DFT results

- AuAlS<sub>2</sub> in P2/c, no. 13: HSE06 calculated min. direct gap 2.17 eV, calculated SOC-corrected band gap 1.15 eV, calculated direct band gap with SOC 1.99 eV
- Ra2NpO2(PO4)2 in C2/m: HSE06 calculated min. direct gap 3.68 eV
- RbNaPoCl<sub>6</sub> in P312, no. 149: HSE06 calculated min. direct gap 4.60 eV, calculated SOC-corrected band gap 3.21 eV, calculated direct band gap with SOC 3.21 eV
- Fe(BF<sub>4</sub>)<sub>3</sub> in P6<sub>3</sub>/m, no. 176: HSE06 calculated min. direct gap 4.32 eV
- Fe(SeO<sub>4</sub>)Cl in P4/nmm, no. 129: HSE06 calculated min. direct gap 3.43 eV
- Ba<sub>2</sub>ScUO<sub>6</sub> in Fm-3m, no. 225: HSE06 calculated min. direct gap 4.04 eV
- Na<sub>2</sub>DyTmTe<sub>4</sub> in P2/m, no. 10: HSE06 (remark: 4f levels left out) calculated min. direct gap 1.79 eV, calculated SOC-corrected band gap 1.48 eV, calculated direct band gap with SOC 1.48 eV
- Ag3VTe4 in Pmn21: HSE06 calculated min. direct gap 0.86 eV, calculated SOC-corrected band gap 0.57 eV, calculated direct band gap with SOC 0.84 eV
- CuMnInSe3 in Cm: HSE06 calculated min. direct gap 1.32 eV
- Nb<sub>4</sub>Co<sub>5</sub>Sb<sub>5</sub> in I-4, no. 82: HSE06 calculated min. direct gap 1.80 eV, calculated SOC-corrected band gap 1.48 eV, calculated direct band gap with SOC 1.80 eV
- ScGaAl2S6 in C2/c: HSE06 calculated min. direct gap 2.35 eV, calculated SOC-corrected band gap 2.20 eV
- antimony trioxide in Pccn, no. 56: GW (G0W0@r2SCAN) calculated min. direct gap 3.84 eV, QP renormalization factor Z<sub>VBM</sub> 0.78, QP weight at the CBM 0.82, calculated SOC-corrected band gap 3.82 eV, calculated direct band gap with SOC 3.82 eV [experiment: band gap 3.32 eV (powder, UV-Vis diffuse reflectance), optical gap 3.32 eV (taking the transition as direct, at an unstated temperature, by diffuse reflectance, on a powder)]
- CsNaHgSe<sub>2</sub> in Cmme, no. 67: HSE06 calculated min. direct gap 2.98 eV, calculated SOC-corrected band gap 2.82 eV, calculated direct band gap with SOC 2.93 eV
- C<sub>6</sub>H<sub>9</sub>CdCl<sub>2</sub>N<sub>3</sub>S in P-1, no. 2: HSE06 calculated min. direct gap 4.27 eV, calculated SOC-corrected band gap 4.21 eV
- Cs<sub>4</sub>Hg<sub>2</sub>PbSn in Amm2, no. 38: HSE06 calculated min. direct gap 0.74 eV, calculated SOC-corrected band gap 0.73 eV, calculated direct band gap with SOC 0.73 eV
- Ba2P2Se6 in R-3: HSE06 calculated min. direct gap 2.31 eV, calculated SOC-corrected band gap 2.04 eV
- In<sub>2</sub>SiSeS<sub>2</sub> in P-1, no. 2: HSE06 calculated min. direct gap 2.02 eV, calculated SOC-corrected band gap 1.68 eV
- CaYAuSe<sub>3</sub> in Cmcm, no. 63: HSE06 calculated min. direct gap 1.92 eV, calculated SOC-corrected band gap 1.84 eV, calculated direct band gap with SOC 1.84 eV
- MgV<sub>4</sub>O<sub>10</sub> in P-1, no. 2: GW (G0W0@r2SCAN) calculated min. direct gap 1.63 eV, calculated SOC-corrected band gap 1.56 eV, magnitude of the valence-band-edge exchange splitting 2.42 eV, energy separation between the spin-up and spin-down conduction band minima 0.44 eV, QP renormalization factor Z<sub>VBM</sub> 0.67, QP weight at the CBM 0.68
- Sr2VO3(PO4) in Cm: HSE06 calculated min. direct gap 5.06 eV, calculated SOC-corrected band gap 4.99 eV
- Tl<sub>5</sub>Ce<sub>2</sub>F<sub>12</sub> in C2/m, no. 12: HSE06 calculated min. direct gap 0.19 eV
- chromium trioxide in P2<sub>1</sub>/c, no. 14: HSE06 calculated min. direct gap 3.15 eV, calculated SOC-corrected band gap 3.14 eV [experiment: CrO3 (Ama2): band gap 2.0 eV; CrO3 (phase not stated): optical gap 2.0 eV (crystalline phase)]
- K<sub>3</sub>Tl<sub>2</sub>RhO<sub>6</sub> in C2/m, no. 12: HSE06 calculated min. direct gap 2.03 eV, calculated SOC-corrected band gap 1.81 eV, calculated direct band gap with SOC 2.04 eV
- CrVO4-type vanadium(III) phosphate: GW (G0W0@r2SCAN) calculated min. direct gap 2.76 eV, calculated SOC-corrected band gap 2.76 eV, QP renormalization factor Z<sub>VBM</sub> 0.69, QP weight at the CBM 0.70